First-principles data

Formula; Space group; System; experiment; Functional; Remark; Result
diamond cubic Si; Fd-3m; Al on Si's site next to Al on Si's site, charge -1, spin 1/2, about D3d symmetry, nucleus: Si with 4 Si at 2.34 to 2.36 Å, 3.89 Å from the atom with the most spin, mean of 12 alike; -; DD-PBE0 on HSE06 geometries; -; Voronoi atomic spin population ρ 0.000 electrons
gas-phase reaction NbCl5(NMe3) → NbCl5 + NMe3; -; -; -; PBE0-D3(BJ); not checked against measurements; "bond dissociation energy at 298 K (as an enthalpy) 85.3 kJ mol⁻¹; entropy of reaction at 298 K and 1 bar 183 J/(mol K)"
clean (111) surface of copper; -; "reaction AlMe2(OiPr) → AlMe(OiPr)* + Me* (AlMe2(OiPr) = isopropoxodimethylaluminium) at a full inhibitor layer of acetic acid (bound by AcOH → C2H3O2* + ½ H2; 6.7 per nm²), surface cell area 1.48 nm², p = 10 Pa"; -; transition-state theory on rev-vdW-DF2//r²SCAN+rVV10; "not checked against measurements; a higher saddle may lie on the way; an unconfirmed saddle; the inhibitors move aside, over an unknown barrier; with estimated vibrations"; "log10 of the net rate per site in s⁻¹ at 150 °C, ignoring competing reactions -10.5; log10 of the net rate per site in s⁻¹ at 250 °C, ignoring competing reactions -8.9; log10 of the net rate per site in s⁻¹ at 350 °C, ignoring competing reactions -7.7"
interstitial H in amorphous In-Ga oxide (In:Ga = 1:5); -; charge -1, with H bonded to Ga at 1.52 Å, and 2.16 Å from the nearest O; -; DFT (r2SCAN); "a learned potential made the glass; this method's wavenumbers just missed their lab check"; "highest hydrogen mode frequency, harmonic 2134 cm-1; Bader charge of H -0.39 e"
W(110) with a terrace Br coverage of 3.5 nm⁻²; -; etch step *WBr + *Br → WBr2(g) (the W is an adatom, and takes Br from the terrace), surface area of 1.13 nm² per cell; -; RPBE//r²SCAN+rVV10; "not checked against measurements; its electronic state is in doubt; the open-shell product is less sure"; reaction energy to the separated products 5.52 eV
beta-Ga2O3; -; Br replacing O (BrO), at the 4i position with 3 Ga nearest neighbours, average bond length 1.91 Å, under the growth conditions giving the lowest formation energy, Δμ(Br) = -1.22 eV, Δμ(O) = -3.37 eV vs. the elemental references; -; r²SCAN with HSE06 band edges; "not converged with the cell's size; not checked against measurements"; "defect formation energy at the valence band maximum (q = +2) -1.52 eV; defect formation energy at the valence band maximum (q = +1) -1.07 eV; energy of defect formation with the Fermi level at the gap centre 1.03 eV"
zinc-blende SiGe; F-43m; Ga on Si's site next to a vacancy of Si, an ordered alloy, net spin 1 μB at charge 0 and 0 μB at charge -1; -; HISS; "the same atoms are lower as another defect; the spin is unsure; may be a broken-symmetry spin state; one vibration describes it poorly; such values missed their lab check"; "Huang-Rhys parameter for charge state 0, from the relaxed geometry of charge state -1 19; effective harmonic phonon energy of the q = 0 potential energy curve in the 0/-1 configuration coordinate diagram 9 meV; Huang-Rhys parameter for charge state -1, from the relaxed geometry of charge state 0 27; effective harmonic phonon energy of the q = -1 potential energy curve in the 0/-1 configuration coordinate diagram 10 meV; 0 K emission peak width (FWHM) for capture of a CBM electron by the 0 charge state 0.08 eV; emission linewidth at 0 K for hole capture by the -1 charge state 0.03 eV"
hexagonal SiC; P63mc, No. 186; 4H phase, isotropic tensile stress; -; DFT (r2SCAN); not checked against measurements; "first-peak true stress of the perfect crystal under hydrostatic tensile loading 40.1 GPa; nominal mean linear strain at the stress peak 16 %; ideal-strength-to-triaxial-modulus ratio σid/(3B) 0.059"
the reaction cyclo[C(CHCH2)CHCH(O)CHCHCH]* → cyclo[C(CCH2)CHCH(O)CHCHCH]* + H* on Mo(111); -; -; -; rev-vdW-DF2; not checked against measurements; reaction energy for separately adsorbed reactants and products 0.07 eV
cubic LuGa3; Pm-3m, No. 221; -; electron–phonon coupling constant = 0.55 (cubic AuCu3-type, single crystal, by McMillan's formula, specific heat with McMillan inversion); DFT (r2SCAN); not checked against measurements; "EPC constant λ 0.633; λtr 0.640; logarithmically averaged phonon energy ħω_log 12.7 meV"
(111)-oriented fcc Cu/fcc Rh bimetallic interface; -; written bottom/top, 16:13 surface unit cells matched, mismatch strain up to 2.2%, each crystal twisted by 14° from the previous one (close-packed rows); -; LAK + Landauer transport; "the same calculation in r2SCAN missed its lab check; an idealized interface"; "specific resistance 0.451 fΩ m²; 1 − T̄ for electrons incident from the lower Cu (T̄ = mean transmission probability) 20.5 %; average reflection probability R for electrons incident from the upper Rh side 59.7 %; G/A (Landauer) 0.8887 ×10¹⁵ S/m²"
splitting of Al(CH3)I* into AlI* and CH3* on Al-terminated γ-TiAl(110); -; -; -; optB88-vdW//rev-vdW-DF2; this method puts whole depositions too far uphill; reaction energy for separately adsorbed reactants and products 0.33 eV
wurtzite GaN; P63mc; Be on Ga's site, charge -1; -; DFT (r2SCAN); such values missed their lab check, which had only other elements; initial-state Ga 2p core-level shift (CLS) in binding energy vs. pristine bulk, mean over 11 atoms 3.1 Å from the defect centre -0.45 eV
P21/c HfO2 with 6.25% of the cations replaced by Ti; -; in-plane lattice fixed to the polar phase's (111) plane at +2% biaxial strain, most stable orientation of this phase, one Hf30Ti2O64 special quasirandom structure; -; DFT (LDA); not checked against measurements; energy relative to the polar o-phase (Pca2_1) film -18.9 meV per formula unit
gas-phase dissociative ionization e⁻ + iPrCpH → C5H5⁺ (SMILES [C]1=CC=CC1) + iPr + 2 e⁻; -; parent molecule: 1-isopropylcyclopentadiene; -; ωB97M-V//ωB97X-D3(BJ); a ground state's spin is unsure; thermodynamic threshold energy at 0 K 12.69 eV
B/P co-doped amorphous silica (3 B and 2 P per 14 Si, Si28B6P4O75 supercell); -; reaction P-O + H2 → P-H + H-O of one molecule with one P-O bond, at the TS of one bond taken as typical, 1.57 Å long, attacked P 4-fold coordinated by O, leaving O attached to 1 P and 1 Si at 128° from the bond; -; r²SCAN+rVV10; "the glass is a bond-switching model; the highest of 2 saddles; the H passes by way of another atom; a higher saddle may lie on the way"; "net atomic charge on the attacked P (Bader) 3.66 e; partial charge (Bader) on the leaving O -1.59 e; Bader charge on the attacking H atom of the molecule -0.43 e; Bader charge of the transferred hydrogen 0.46 e"
orthorhombic IrSi; Pnma, No. 62; freestanding 0.59-nm-diameter nanowire oriented along the [001] direction, 12 atoms per unit cell, composition Ir6Si6; -; RPBE on rescaled r²SCAN geometries; "not checked against measurements; partly reconstructed from the ideal cut"; "energy per atom relative to the bulk crystal at 0 K 1.254 eV/atom; excess energy normalized by the nominal surface area at 0 K 2.04 J/m2"
AlBr2⁺ formation from gas-phase AlFBr2 (e⁻ + AlFBr2 → AlBr2⁺ + F + 2e⁻); -; -; -; r²SCAN-D4//ωB97X-D3(BJ); not checked against measurements; thermodynamic threshold energy at 0 K 14.07 eV
monoclinic InGaZnO4; P2/m, No. 10; N replacing O neighboring H at an interstitial site (N_O–H_i), Ga and Zn ordered in rows, charge 0, on the O site with 2 Ga at 1.90 Å and 2 Zn at 1.99 to 2.34 Å, atom: N with 1 H at 1.02 Å, 2 Ga at 1.92 Å and 1 Zn at 2.01 Å, part of the defect; -; HSE06 ΔSCF on r²SCAN geometries; such values missed their lab check; ΔEB(N 1s) relative to N_O (q = -1) 1.71 eV
Zr(NMe2)4 adsorbed on bare monoclinic ZrO2(-111); -; coverage 0.75 per nm², reacted: split into ZrC6H18N3 (on O and Zr) and C2H6N (on Zr), 1 Zr-N bond opened; -; r²SCAN+rVV10; "not checked against measurements; other products may be lower"; adsorption energy of the reacted state relative to the gas-phase molecule (negative if exothermic) -3.98 eV
the 180° domain wall on (100) in tetragonal BaTiO3; -; at -1% biaxial strain across the polar axis; -; r²SCAN+rVV10; -; "Ti mean bond length (domain interior) 2.001 Å; Ba mean bond length (domain interior) 2.826 Å; average titanium bond length at the domain wall 2.001 Å; average barium bond length at the domain wall 2.825 Å; mean bond length lav of Ba at the top of the barrier to domain-wall motion 2.824 Å; mean bond length lav of Ti at the top of the barrier to domain-wall motion 1.995 Å"
amorphous SiO2 with 4.1 OH per nm²; -; "MoO2Cl2 adsorbed on a full inhibitor layer of (3-aminopropyl)triethoxysilane (bound by APTES + H* → SiC7H18NO2* + C2H6O; 1.4 per nm²), 1.45 nm² cell"; -; HSE06-D3(BJ)//r²SCAN+rVV10; "not checked against measurements; one patch of a glass that a learned potential made; the slab has a lower form"; non-dissociative adsorption energy (negative if bound) -1.09 eV
the reaction Ru(CH2CHCHCH2)* → Ru* + CH2CHCHCH2* on Ru(10-11); -; -; -; RPBE//rev-vdW-DF2; -; forward activation barrier from the adsorbed reactant 0.48 eV
rutile MgF2; -; As replacing Mg (AsMg); -; r²SCAN with HSE06 band edges; "an unsure finite-size correction; the host's gap may be too narrow"; "(-2/-3) charge transition level above the VBM 8.72 eV; (-2/-3) charge transition level below the CBM 0.75 eV"
gas-phase reaction Cu(acac)2 → Cu(acac)(CH3) + CH3C(O)CHCO; -; acac: acetylacetonate; -; transition-state theory on ωB97M(2)//PBE0-D3(BJ) with Lindemann falloff; "the same calculation in ωB97M-V missed its lab check on main-group rates; the saddle lies below the separated products; a bond opens before this saddle, over an unknown barrier"; log10 of the upper limit to the rate constant in s⁻¹ at 300 °C in 100 Pa of N2 -5.5
gaseous Ti(MeCp)Cl3; -; name: trichloro(methylcyclopentadienyl)titanium; -; binary-encounter-Bethe (BEB) theory on Hartree-Fock orbitals with an ωB97M-V threshold; "not checked against measurements; Hartree-Fock's electronic state may differ from DFT's"; "electron-impact TICS at 10 eV 0.0762 Å²; electron-impact TICS at 12 eV 0.634 Å²; electron-impact TICS at 15 eV 2.92 Å²; electron-impact TICS at 20 eV 8.34 Å²; electron-impact TICS at 30 eV 16.2 Å²; electron-impact TICS at 50 eV 22.8 Å²"
GaF3(01-12) surface at its five-coordinated site; -; reaction Ga* + 3 F* + 2 HNMe2(g) → Ga vacancy + GaF(NMe2)2(g) + 2 HF(g) at a top Ga atom (originally bonded to 5 F), surface area of 2.01 nm² per cell; -; rev-vdW-DF2//r²SCAN+rVV10; r2SCAN+rVV10 missed its lab check on which materials etch; total reaction energy per atom removed 4.41 eV
W_Al defect 4.4 Å beneath the Al/Ir-terminated (110) surface of IrAl; -; -; -; RPBE on rescaled rev-vdW-DF2 geometries; the same calculation in rev-vdW-DF2 missed its lab check on pure metals; substitutional energy of W at the Al site (μ_W and μ_Al from the pure solids) 3.15 eV
cubic Y2O3; Ia-3, No. 206; B replacing Y (BY), at the 8a Wyckoff position with 6 O nearest neighbours, average distance 2.28 Å; -; hybrid DFT (HSE06); "the carriers may be the host's own; a charge may not be stable; the host's gap may be too narrow"; "(+4/+3) charge transition level above the VBM 0.72 eV; (+4/+3) charge transition level below the CBM 4.94 eV; (+3/+1) charge transition level above the VBM 0.82 eV; (+3/+1) charge transition level below the CBM 4.83 eV"
zinc- and niobium-codoped wurtzite GaN, with 33.3% and 16.7% of cation sites occupied, respectively; -; fully relaxed Ga24Zn16Nb8N48 supercell, one special quasi-random structure; -; DFT (PBEsol); not checked against measurements; "ε11^S (static, ⊥ c) 13.18; static relative permittivity εr along c at constant strain 16.69"
hydroxylated α-Al2O3(0001) slab carrying 15.3 bridging OH groups per square nanometer of surface; -; "surface O atom (bonded to 2 Al, and to Mg of the adsorbate; level with the adsorbate-free surface's top heavy atom) beside the adsorbed product of the step O-H* + MgCp2 → O-Mg(C5H5)* + CpH, areal coverage of 0.73 per square nanometer"; -; r²SCAN ΔSCF on r²SCAN+rVV10 geometries; "its lab check passed, but had no case like this; the product may have lower forms"; "O 1s core-level binding energy (CLBE, from the surface's pre-adsorption vacuum level, aligned to one measured peak) 533.03 eV; O 1s binding energy shift relative to the substrate peak -1.21 eV; O 1s BE shift from the substrate line (initial-state part only) -1.54 eV; relaxation contribution to the O 1s chemical shift with respect to the substrate peak 0.33 eV"
unimolecular decomposition of SiFCl2(g) to SiCl2(g) and F(g); -; -; -; B2GP-PLYP-D3(BJ)//ωB97X-D3(BJ); not checked against measurements; D_0 4.64 eV